Calculated properties

With PET-MAD-S 1.6 (machine-learned potential), we obtain for Ta2Nb2SiC2 [R3m, no. 160] (R3m ordering, 29% unlike pairs) an average volume per atom of 14 Å^3/atom. Calculations on L10 CoPt [P4/mmm, no. 123] with LDA yield an average volume per atom of 13 Å^3/atom. Measurements on it find a volume of 13.34 Å³/atom (diffraction). Calculations on Rb2PdSSe [Imm2, no. 44] with PET-MAD-S 1.6 (machine-learned potential) yield an average volume per atom of 28 Å^3/atom. With PET-MAD-S 1.6 (machine-learned potential), we obtain for TaNb4W5 [P4/mmm] an average volume per atom of 17 Å^3/atom. With vdW-DF2, we obtain for In5N4P [I-4m2, no. 119] an average volume per atom of 19 Å^3/atom. With r²SCAN, we obtain for Ga4Al2As3Bi3 [P3m1] an average volume per atom of 27 Å^3/atom. With HSE06, we obtain for palladosilicide (palladium silicide) an average volume per atom of 14 Å^3/atom. As measured, Pd2Si (P-62m) has a volume of 13.94 Å³/atom (diffraction). With PET-MAD-S 1.6+D3(BJ) (machine-learned potential), we obtain for Ca2Al2Se5 [P-3m1, no. 164] an average volume per atom of 26 Å^3/atom. With optB88-vdW, we obtain for InAlPAs [P3m1, no. 156] an average volume per atom of 25 Å^3/atom. With r2SCAN+D3(BJ), we obtain for C7H3ClN2O2 [P-1, no. 2] an average volume per atom of 12 Å^3/atom. When C7H3ClN2O2 (P-1) is measured, the volume is 12.91 Å³/atom (294 K, diffraction). With HSE06, we obtain for Lu2Si2O7 [C2/m] (at 4.5 GPa) an average volume per atom of 12 Å^3/atom. As measured, Lu2Si2O7 (C2/m) at ambient pressure has a volume of 12.51 Å³/atom (293 K, diffraction). With GFN1-xTB (tight binding), we obtain for Ti2SnPtS8 [P2/m, no. 10] ((001)-plane biaxial strain: -1%) (remark: doubtful: it relaxed to a cell whose proportions differ from the given one's by over 8%) an average volume per atom of 16 Å^3/atom. Calculations on Al5Sc3 [Cmmm, no. 65] with PBEsol yield an average volume per atom of 18 Å^3/atom. With PBEsol, we obtain for Mn4VFeTi2N2 [I4/mmm, no. 139] an average volume per atom of 11 Å^3/atom. With PBEsol, we obtain for Y5N [R-3m, no. 166] (uniaxial strain ∥ [1-100]: -0.75%) an average volume per atom of 25 Å^3/atom. Calculations on hafnium pentatelluride [Cmcm, no. 63] (uniaxial strain ∥ [100]: -3%) with r2SCAN+D3(BJ) yield an average volume per atom of 33 Å^3/atom. As measured, unstrained HfTe5 (Cmcm) has a volume of 32.95 Å³/atom (diffraction). Calculations on C6H16O14 [P-1] with rVV10 yield an average volume per atom of 7 Å^3/atom. Measurements on it find a volume of 7.50 Å³/atom (295 K, diffraction). Calculations on C5H6IN3O2 [P212121, no. 19] (external pressure of 1 GPa) with CHGNet 0.3.0+D3(BJ) (machine-learned potential) (remark: doubtful: it relaxed to a cell whose proportions differ from the given one's by over 8%) yield an average volume per atom of 11 Å^3/atom. Experiment gives C5H6IN3O2 (P212121) at ambient pressure a volume of 12.28 Å³/atom (173 K, diffraction). With HSE06, we obtain for Y6Ga3O2 [I4/mmm] an average volume per atom of 22 Å^3/atom. Calculations on CoSnO3 [R-3] (-2% uniaxial strain along [0001]) with PBEsol yield an average volume per atom of 11 Å^3/atom. Calculations on Ca2Ag2MnNi7 [Pm] with MACE-MPA-0 (machine-learned potential) yield an average volume per atom of 15 Å^3/atom. Calculations on TiPdPb [F-43m] with SCAN+rVV10 yield an average volume per atom of 20 Å^3/atom. Calculations on Cd4SSe2Te [P-4m2, no. 115] (uniaxial strain ∥ [001]: +1%) with r²SCAN yield an average volume per atom of 30 Å^3/atom. Calculations on VRh2 [I4/mmm, no. 139] with PBEsol yield an average volume per atom of 13 Å^3/atom.